DFT results

crystal; space group; case; expt.; theory; remark; electron work function [eV]
Ti2HfCN2; Immm; (010) surface, 8.9 Å film; -; PBEsol; -; 3.10
GaS; -; Ge at the Ga position (GeGa) in a sheet, 1/18 substitution; -; PBEsol; -; 4.23
VOBr; -; Cl substituting for O in a sheet, 12.5% Cl; -; PBE; doubtful; 4.95
ZrTiSi4; C2/m; (001) surface, 14.4 Å film; -; r2SCAN; -; 4.25
SnSe2; -; Br substituting for Se in a sheet, 12.5% Br; -; r²SCAN+rVV10; doubtful; 5.23
Ta(110); Im-3m; 20.9-Å-thick slab; work function = 4.82 eV (bcc, single crystal, (110) face); r2SCAN; -; 4.85
rock-salt TiC(001); Fm-3m; 17.2-Å-thick slab; work function = 3.8 eV ((001) face, experiment quoted from Oshima et al.); r2SCAN; -; 4.54
Sc2Ta2GaAs(110); F222; 11.4-Å-thick slab; -; PBE; -; 3.62
LiAg2(001); P2/m; 6.7-Å-thick slab; -; optB86b-vdW; -; 4.16
WSi2; -; (110)-oriented slab, approximately 11 Å thick, with Nb on the outermost W sites; -; PBE; -; 3.49
WGeSi(010); Cmmm; 12.0-Å-thick slab; -; PBEsol; -; 4.43
SrPtAs(11-20); P6_3/mmc; 8.4-Å-thick slab; -; LDA; -; 3.95
CSi3; R3m; (11-20) surface, 10.2 Å film; -; r2SCAN; -; 4.86
hexagonal close-packed Lu(0001); -; 8.0-Å-thick slab; Lu (hcp, P63/mmc): work function = 3.3 eV; PBE; -; 2.73
WMoSi4; Cmmm; (100) surface, 11.2 Å film; -; PBE; -; 4.22
ScN; -; (001)-oriented slab, approximately 11 Å thick, with Ti on the outermost Sc sites; -; revPBE; -; 2.92
TiSiGe; C2/m; (100) surface, 6.9 Å film; -; r2SCAN; -; 4.20
NiCu; C2/m; (100) surface, 16.2 Å film; -; PBEsol; -; 5.18
MoCr2Si6(001); C222; 12.9-Å-thick slab; -; PBE; doubtful; 4.28
Hf4AgIn(100); C2/m; 17.5-Å-thick slab; -; PBE; -; 3.89
TiS2; P-3m1; ultrathin sheet, 3-layer slab; -; PBE+D3(BJ); -; 5.83
PdTe2; -; (10-10)-oriented slab, approximately 10 Å thick; -; LDA; -; 5.04
ordered MoS0.25Te1.75; Pm; ultrathin sheet, 2-layer slab; -; optB86b-vdW; doubtful; 4.55
rock-salt InP; Fm-3m; (110) surface, 9.7 Å film; InP (F-43m): work function = 4.65 eV ((110) face); rev-vdW-DF2; -; 4.81
LiHg3; -; (0001)-oriented slab, approximately 7 Å thick, with Au on the outermost Hg sites; -; PBEsol; -; 4.38
PtTe(10-10); P6_3/mmc; 14.6-Å-thick slab; -; PBE; -; 4.57
MgLiSn(110); F-43m; 6.7-Å-thick slab; -; AM05; -; 3.39
BiSbSeTe2; -; neutral Sb vacancy (next to 1 Se and 5 Te) in a sheet, 20-atom cell; -; LDA; -; 5.43
Ti2Ga; -; (10-10)-oriented slab, approximately 8 Å thick; -; PBE; -; 3.87
Zr2CN(11-20); R-3m; 6.5-Å-thick slab; -; optB88-vdW; -; 3.52
TiCl3; -; ultrathin sheet; -; RPBE; -; 5.27
YCI; -; ultrathin sheet; -; PBE; -; 4.44